Simulation summary

GGA-PBEsol run on ilmenite MgTiO3 finished: C33 = 270.7 GPa, C44 = 82.36 GPa, Poisson's ratio νH in the Hill approximation = 0.281, polycrystalline longitudinal sound velocity = 8.686 km s⁻¹, polycrystalline transverse sound velocity = 4.795 km s⁻¹, Debye temperature from elastic constants = 733.5 K [measured: longitudinal speed of sound = 8.38 km/s (ilmenite structure, polycrystal), transverse speed of sound = 4.49 km/s (ilmenite structure, polycrystal), Debye temperature = 687 K (from elastic constants, from the density and sound velocities measured by Liebermann)]
GGA-PBE run on SrZn2N2 (strontium zinc nitride) (P-3m1) finished: C33 = 209.0 GPa, C44 = 77.00 GPa, Poisson's ratio νH in the Hill approximation = 0.223, polycrystalline longitudinal sound velocity = 5.930 km s⁻¹, polycrystalline transverse sound velocity = 3.542 km s⁻¹, Debye temperature from elastic constants = 486.9 K
GGA-PBEsol run on CaNi2Si2 (calcium nickel silicide) (I4/mmm) finished: C33 = 185.5 GPa, C44 = 67.76 GPa, Poisson's ratio νH in the Hill approximation = 0.284, polycrystalline longitudinal sound velocity = 6.370 km s⁻¹, polycrystalline transverse sound velocity = 3.499 km s⁻¹, Debye temperature from elastic constants = 471.7 K
GGA-PBEsol run on ilmenite CdSnO3 (R-3) finished: C33 = 171.4 GPa, C44 = 31.37 GPa, Poisson's ratio νH in the Hill approximation = 0.358, polycrystalline longitudinal sound velocity = 5.373 km s⁻¹, polycrystalline transverse sound velocity = 2.529 km s⁻¹, Debye temperature from elastic constants = 359.8 K [measured: CdSnO3 (perovskite structure, Pnma): longitudinal speed of sound = 6.33 km/s (polycrystal), transverse speed of sound = 3.38 km/s (polycrystal)]
GGA-PBEsol run on Ge5Si (I-4m2) finished: C33 = 121.9 GPa, C44 = 63.65 GPa, Poisson's ratio νH in the Hill approximation = 0.210, Vickers hardness (empirical model) = 7.842 GPa, polycrystalline longitudinal sound velocity = 5.394 km s⁻¹, polycrystalline transverse sound velocity = 3.268 km s⁻¹
GGA-PBEsol run on LiAlGeO4 (I-4) finished: C33 = 107.9 GPa, C44 = 56.12 GPa, Poisson's ratio νH in the Hill approximation = 0.261, polycrystalline longitudinal sound velocity = 5.659 km s⁻¹, polycrystalline transverse sound velocity = 3.216 km s⁻¹, Debye temperature from elastic constants = 462.4 K
GGA-PBEsol run on BaAlSiH (P3m1), uniaxial [0001] strain of -2.4% finished: C33 = 64.62 GPa, C44 = 48.57 GPa, elastic strain energy = 2.117 meV per atom, uniaxial stress (+ tensile, − compressive) = -1.332 GPa, Poisson's ratio νH in the Hill approximation = 0.192, polycrystalline longitudinal sound velocity = 5.313 km s⁻¹
GGA-PBEsol run on VMoC (vanadium molybdenum carbide) (I-4m2) finished: C33 = 268.6 GPa, C44 = 121.3 GPa, direction-averaged Drude plasma frequency = 3.716 eV, in-plane Drude plasma frequency = 4.279 eV, mean ρ0 × λ over crystal directions = 11.52 10⁻¹⁶ Ω m², ρλ perpendicular to the c-axis = 8.724 10⁻¹⁶ Ω m²
GGA-PBEsol run on PbSiGe2 (P-4m2) finished: C33 = 85.44 GPa, C44 = 37.67 GPa, Poisson's ratio νH in the Hill approximation = 0.271, polycrystalline longitudinal sound velocity = 3.975 km s⁻¹, polycrystalline transverse sound velocity = 2.229 km s⁻¹, Debye temperature from elastic constants = 249.8 K
GGA-PBEsol run on Ti-Al-Ru compound TiAl2Ru3 (P4/mmm) finished: C33 = 370.6 GPa, C44 = 99.98 GPa, Poisson's ratio νH in the Hill approximation = 0.290, polycrystalline longitudinal sound velocity = 6.681 km s⁻¹, polycrystalline transverse sound velocity = 3.633 km s⁻¹, Debye temperature from elastic constants = 506.7 K
GGA-PBEsol run on YRu2Si2 (yttrium ruthenium silicide) (I4/mmm) finished: C33 = 242.4 GPa, C44 = 75.68 GPa, Poisson's ratio νH in the Hill approximation = 0.283, polycrystalline longitudinal sound velocity = 6.225 km s⁻¹, polycrystalline transverse sound velocity = 3.422 km s⁻¹, Debye temperature from elastic constants = 448.2 K
GGA-PBEsol run on NaYS2 (sodium yttrium sulfide) (R-3m), 0.5 GPa finished: C33 = 71.50 GPa, C44 = 28.50 GPa, Poisson's ratio νH in the Hill approximation = 0.235, polycrystalline longitudinal sound velocity = 5.330 km s⁻¹, polycrystalline transverse sound velocity = 3.136 km s⁻¹, Debye temperature from elastic constants = 370.3 K
GGA-PBEsol run on MgZnO2 (R-3m), +3% biaxial strain in the (0001) plane finished: C33 = 271.0 GPa, C44 = 65.01 GPa, elastic strain energy = 16.89 meV per atom, mean in-plane stress σ∥ (positive = tensile) = 9.696 GPa, Poisson's ratio νH in the Hill approximation = 0.290, polycrystalline longitudinal sound velocity = 6.833 km s⁻¹
GGA-PBEsol run on CoMoSi4 (cobalt molybdenum silicide) (P4/mmm) finished: C33 = 504.4 GPa, C44 = 126.5 GPa, direction-averaged Drude plasma frequency = 4.035 eV, in-plane Drude plasma frequency = 4.384 eV, unscreened plasma frequency along c = 3.224 eV, mean ρ0 × λ over crystal directions = 19.57 10⁻¹⁶ Ω m²
GGA-PBEsol run on Sc2Fe (I4/mcm) finished: C33 = 155.7 GPa, C44 = 8.56 GPa, Poisson's ratio νH in the Hill approximation = 0.391, polycrystalline longitudinal sound velocity = 5.207 km s⁻¹, polycrystalline transverse sound velocity = 2.202 km s⁻¹, Debye temperature from elastic constants = 283.9 K
PBE+D3 run on tetragonal BaO2 (I4/mmm) finished: C33 = 122.0 GPa, C44 = 23.73 GPa, Poisson's ratio νH in the Hill approximation = 0.276, polycrystalline longitudinal sound velocity = 4.613 km s⁻¹, polycrystalline transverse sound velocity = 2.567 km s⁻¹, Debye temperature from elastic constants = 328.9 K
GGA-PBEsol run on zircon-type LuVO4 finished: C33 = 317.6 GPa, C44 = 46.51 GPa, Poisson's ratio νH in the Hill approximation = 0.334, polycrystalline longitudinal sound velocity = 5.904 km s⁻¹, polycrystalline transverse sound velocity = 2.946 km s⁻¹, Debye temperature from elastic constants = 421.9 K
GGA-PBEsol run on defect chalcopyrite HgAl2Te4 finished: C33 = 45.72 GPa, C44 = 25.13 GPa, Poisson's ratio νH in the Hill approximation = 0.260, polycrystalline longitudinal sound velocity = 3.059 km s⁻¹, polycrystalline transverse sound velocity = 1.742 km s⁻¹, Debye temperature from elastic constants = 182.2 K
GGA-PBEsol run on Sc-Ag compound ScAg4 (I4/m) finished: C33 = 142.9 GPa, C44 = 69.83 GPa, Poisson's ratio νH in the Hill approximation = 0.327, polycrystalline longitudinal sound velocity = 4.313 km s⁻¹, polycrystalline transverse sound velocity = 2.187 km s⁻¹, Debye temperature from elastic constants = 282.9 K
GGA-PBEsol run on HfWTiC3 (hafnium tungsten titanium carbide) (P3m1) finished: C33 = 535.4 GPa, C44 = 233.7 GPa, direction-averaged Drude plasma frequency = 4.326 eV, in-plane Drude plasma frequency = 4.365 eV, unscreened plasma frequency along c = 4.245 eV, mean ρ0 × λ over crystal directions = 14.59 10⁻¹⁶ Ω m²
r²SCAN run on Ta-W-Ir compound Ta2WIr (P4/mmm) finished: C33 = 442.8 GPa, C44 = 96.00 GPa, direction-averaged Drude plasma frequency = 5.065 eV, in-plane Drude plasma frequency = 5.213 eV, unscreened plasma frequency along c = 4.756 eV, mean ρ0 × λ over crystal directions = 10.77 10⁻¹⁶ Ω m²
GGA-PBEsol run on AlBPSb (P3m1), uniaxial [0001] strain of +0.8% finished: C33 = 217.1 GPa, C44 = 41.71 GPa, elastic strain energy = 0.814 meV per atom, uniaxial stress (+ tensile, − compressive) = 1.701 GPa, Poisson's ratio νH in the Hill approximation = 0.228, polycrystalline longitudinal sound velocity = 6.385 km s⁻¹
GGA-PBEsol run on AlB2-type YB2 (P6/mmm) finished: C33 = 350.3 GPa, C44 = 171.8 GPa, Poisson's ratio νH in the Hill approximation = 0.146, polycrystalline longitudinal sound velocity = 8.640 km s⁻¹, polycrystalline transverse sound velocity = 5.561 km s⁻¹, Debye temperature from elastic constants = 797.9 K
GGA-PBEsol run on Hf2TaC2N (P3m1) finished: C33 = 504.7 GPa, C44 = 216.8 GPa, direction-averaged Drude plasma frequency = 5.542 eV, in-plane Drude plasma frequency = 5.803 eV, unscreened plasma frequency along c = 4.980 eV, mean ρ0 × λ over crystal directions = 11.59 10⁻¹⁶ Ω m²
LDA run on AlB2-type ZrB2, 10 GPa finished: C33 = 527.8 GPa, C44 = 305.9 GPa, Poisson's ratio νH in the Hill approximation = 0.150, polycrystalline longitudinal sound velocity = 10.07 km s⁻¹, polycrystalline transverse sound velocity = 6.463 km s⁻¹, Debye temperature from elastic constants = 996.0 K [measured: ZrB2 (AlB2 type, P6/mmm) at ambient pressure: Poisson's ratio = 0.144; ZrB2 (P6/mmm) at ambient pressure: C33 = 436.1 GPa (single crystal, 300 K), C44 = 247.5 GPa (single crystal, 300 K), Debye temperature = 585 K]
GGA-PBEsol run on zincite (ZnO) finished: C33 = 216.3 GPa, C44 = 35.28 GPa, Poisson's ratio νH in the Hill approximation = 0.377, polycrystalline longitudinal sound velocity = 5.903 km s⁻¹, polycrystalline transverse sound velocity = 2.624 km s⁻¹, Debye temperature from elastic constants = 387.3 K [measured: C33 = 209.5 GPa (hexagonal), C44 = 42.5 GPa (at room temperature, on a single crystal), Poisson's ratio = 0.34, longitudinal speed of sound = 6400 m/s (hexagonal, point group 6mm, single crystal, extensional mode), transverse speed of sound = 2.803 km/s (zincite, polycrystal, 298 K, 99% dense, ultrasonic interferometry), Debye temperature = 440 K (calorimetric, adiabatic calorimetry below 20 K)]
GGA-PBEsol run on NaAlSi (P4/nmm), at 4 GPa finished: C33 = 98.58 GPa, C44 = 25.75 GPa, Poisson's ratio νH in the Hill approximation = 0.323, polycrystalline longitudinal sound velocity = 6.354 km s⁻¹, polycrystalline transverse sound velocity = 3.251 km s⁻¹, Debye temperature from elastic constants = 406.9 K [measured: NaAlSi (tetragonal anti-PbFCl type, P4/nmm) at ambient pressure: Debye temperature = 385 K (calorimetric, low-temperature heat capacity)]
GGA-PBEsol run on Ta-Ag-Al compound Ta2AgAl5 (P4/mmm) finished: C33 = 219.9 GPa, C44 = 81.03 GPa, Poisson's ratio νH in the Hill approximation = 0.270, polycrystalline longitudinal sound velocity = 5.509 km s⁻¹, polycrystalline transverse sound velocity = 3.093 km s⁻¹, Debye temperature from elastic constants = 405.6 K
GGA-PBEsol run on rutile-type WO2 finished: C33 = 543.6 GPa, C44 = 153.5 GPa, Γ-point frequency of the computational cell's topmost phonon branch = 746.0 cm⁻¹, Poisson's ratio νH in the Hill approximation = 0.286
GGA-PBEsol run on ordered Al0.5Sc0.25In0.25N (P4mm) finished: C33 = 347.3 GPa, C44 = 161.8 GPa, Poisson's ratio νH in the Hill approximation = 0.223, polycrystalline longitudinal sound velocity = 8.525 km s⁻¹, polycrystalline transverse sound velocity = 5.088 km s⁻¹, Debye temperature from elastic constants = 770.6 K
GGA-PBEsol run on Zr2VCN2 (P3m1) finished: C33 = 453.5 GPa, C44 = 194.7 GPa, direction-averaged Drude plasma frequency = 4.393 eV, in-plane Drude plasma frequency = 4.500 eV, unscreened plasma frequency along c = 4.170 eV, mean ρ0 × λ over crystal directions = 12.44 10⁻¹⁶ Ω m²
GGA-PBEsol run on ordered Cd0.5Mg0.5S (P3m1) finished: C33 = 89.31 GPa, C44 = 15.28 GPa, Poisson's ratio νH in the Hill approximation = 0.368, polycrystalline longitudinal sound velocity = 4.840 km s⁻¹, polycrystalline transverse sound velocity = 2.209 km s⁻¹, Debye temperature from elastic constants = 258.2 K